When B2 AlRu (Pm-3m) is calculated with PW91, the elastic constant C44 is 121.7 GPa, the Poisson's ratio (Voigt–Reuss–Hill average) is 0.281, the longitudinal wave speed c_L in a polycrystal is 6.632 km/s, the polycrystalline shear wave velocity is 3.661 km/s and the elastic-constant Debye temperature T_D is 509.2 K. When it is measured, the Poisson's ratio is 0.28 (polycrystal, experimental column of Table 8). We ran MACE-MPA-0 (machine-learned potential) on In2GaAlO6 (R3) and found that its elastic constant C44 is 73.60 GPa, its Poisson's ratio (Voigt–Reuss–Hill average) is 0.307, its longitudinal wave speed c_L in a polycrystal is 6.752 km/s, its polycrystalline shear wave velocity is 3.560 km/s and its elastic-constant Debye temperature T_D is 530.0 K. We ran Stillinger-Weber (force field) on Hg2SSe (P3m1) and found that its elastic constant C44 is 19.17 GPa, its Poisson's ratio (Voigt–Reuss–Hill average) is 0.340, its longitudinal wave speed c_L in a polycrystal is 3.313 km/s, its polycrystalline shear wave velocity is 1.631 km/s and its elastic-constant Debye temperature T_D is 182.7 K. We ran GFN1-xTB (tight binding) on SnSi5 (P3m1) and found that its elastic constant C44 is 30.61 GPa, its Poisson's ratio (Voigt–Reuss–Hill average) is 0.295, its Vickers hardness H_V from an empirical formula is 5.475 GPa, its longitudinal wave speed c_L in a polycrystal is 6.374 km/s, its polycrystalline shear wave velocity is 3.439 km/s and its elastic-constant Debye temperature T_D is 399.6 K. When VSi (Fm-3m) is calculated with r2SCAN, the elastic constant C44 is 0.59 GPa and the Poisson's ratio (Voigt–Reuss–Hill average) is 0.414. When Zn2STe (R3m) is calculated with PET-OMAD-S (machine-learned potential), the elastic constant C44 is 21.07 GPa, the Poisson's ratio (Voigt–Reuss–Hill average) is 0.307, the longitudinal wave speed c_L in a polycrystal is 4.243 km/s, the polycrystalline shear wave velocity is 2.239 km/s and the elastic-constant Debye temperature T_D is 260.3 K. When TaHf5C4Si2 (P-3m1) is calculated with PET-OMat-S (machine-learned potential), the elastic constant C44 is 131.6 GPa. We ran PET-OMat-S (machine-learned potential) on Fe5Co3Mn2 (P4/mmm) and found that its elastic constant C44 is 119.3 GPa, its Poisson's ratio (Voigt–Reuss–Hill average) is 0.308, its longitudinal wave speed c_L in a polycrystal is 6.087 km/s, its polycrystalline shear wave velocity is 3.208 km/s and its elastic-constant Debye temperature T_D is 475.5 K. When GaAl2Sb2As (P3m1) is calculated with PBE, the elastic constant C44 is 27.88 GPa, the Poisson's ratio (Voigt–Reuss–Hill average) is 0.252, the Vickers hardness H_V from an empirical formula is 4.631 GPa, the longitudinal wave speed c_L in a polycrystal is 4.591 km/s, the polycrystalline shear wave velocity is 2.644 km/s and the elastic-constant Debye temperature T_D is 288.2 K. We ran Stillinger-Weber (force field) on Cd2Zn3SeTe4 (R3m) and found that its elastic constant C44 is 19.28 GPa, its Poisson's ratio (Voigt–Reuss–Hill average) is 0.310, its longitudinal wave speed c_L in a polycrystal is 3.715 km/s, its polycrystalline shear wave velocity is 1.951 km/s and its elastic-constant Debye temperature T_D is 210.7 K. When Y2In5N7 (R-3m) is calculated with PET-MAD-S 1.6 (machine-learned potential), the elastic constant C44 is 83.00 GPa, the Poisson's ratio (Voigt–Reuss–Hill average) is 0.262, the longitudinal wave speed c_L in a polycrystal is 6.243 km/s, the polycrystalline shear wave velocity is 3.543 km/s and the elastic-constant Debye temperature T_D is 497.7 K. We ran SevenNet-0 (machine-learned potential) on La3Si2N3O4 (I-4m2) and found that its elastic constant C44 is 113.2 GPa, its Poisson's ratio (Voigt–Reuss–Hill average) is 0.275, its longitudinal wave speed c_L in a polycrystal is 6.741 km/s, its polycrystalline shear wave velocity is 3.755 km/s and its elastic-constant Debye temperature T_D is 543.3 K. When NaLaTe2 (R-3m) is calculated with MACE-MPA-0+D3(BJ) (machine-learned potential), the elastic constant C44 is 18.89 GPa, the Poisson's ratio (Voigt–Reuss–Hill average) is 0.234, the longitudinal wave speed c_L in a polycrystal is 3.170 km/s, the polycrystalline shear wave velocity is 1.868 km/s and the elastic-constant Debye temperature T_D is 192.1 K. We ran PET-OMat-S (machine-learned potential) on In3Ga4P7 (R3m) and found that its elastic constant C44 is 33.93 GPa. We ran PET-OMAD-S (machine-learned potential) on In2AlP3 (P3m1) (on the lattice of In2AlAs3) and found that its elastic constant C44 is 28.31 GPa, its Poisson's ratio (Voigt–Reuss–Hill average) is 0.194, its longitudinal wave speed c_L in a polycrystal is 4.783 km/s, its polycrystalline shear wave velocity is 2.948 km/s and its elastic-constant Debye temperature T_D is 325.2 K. When Cu5S2Se2Te (R3m) is calculated with PET-OMat-S (machine-learned potential), the elastic constant C44 is 9.72 GPa.